Computed values

Cs2GeF6 (cesium hexafluorogermanate) (space group Fm-3m) by r²SCAN+rVV10 -> modulus of rigidity 7 GPa, modulus of elasticity in tension 20 GPa
Mn5GeB2 (space group I4/mcm) by r²SCAN -> maximum magnetic moment on an individual atom 2.65 Bohr magnetons, μ_0M_s 1.44 T, abs((N_↑ − N_↓)/(N_↑ + N_↓)) at E_F 25 %, magnetic energy difference ΔE = E_other − E_FM (lowest-energy other order) 39 meV per magnetic atom
ZrPt5Si(113) surface (space group P4/mmm) by r²SCAN -> surface formation energy 1.90 J m-2
ZrSnO4 (space group P2/c) by r²SCAN -> ΔE vs. competing phases 40 meV atom⁻¹
Li4BaSrCaSi2N6 (space group C2) by an estimate of Ce³⁺'s light (PBEsol ΔSCF and a learned potential's force constants) -> estimated Stokes shift of the Ce³⁺ emission 0.29 eV, est. emission FWHM per band (Ce³⁺ doublet, 300 K) 223 meV
BaMg2Bi2 (space group P-3m1) by r²SCAN+rVV10 -> formation enthalpy -0.79 eV atom⁻¹
Os4ZnAl6Ge(100) surface (space group P2) by r²SCAN -> surface formation energy 2.44 J m-2
Ag2CuVO4(11-2) surface (space group Cc) by r²SCAN -> surface formation energy 0.51 J m-2